First-principles data

hcp Ag (#194) by PBEsol => V/N 16.7 A^3/atom; vs measured: volume = 17.81 Å³/atom (diffraction)
FePtNi6 (P4/mmm), +3% biaxial strain in the (001) plane by EAM (force field) => V/N 11.3 A^3/atom
Ag5Cu2Al5 (P3m1) by rev-vdW-DF2 => V/N 15.8 A^3/atom
Ru6PdNiSi4 (Pm), -0.75% biaxial strain in the (001) plane by MACE-MPA-0 (machine-learned potential) => V/N 12.9 A^3/atom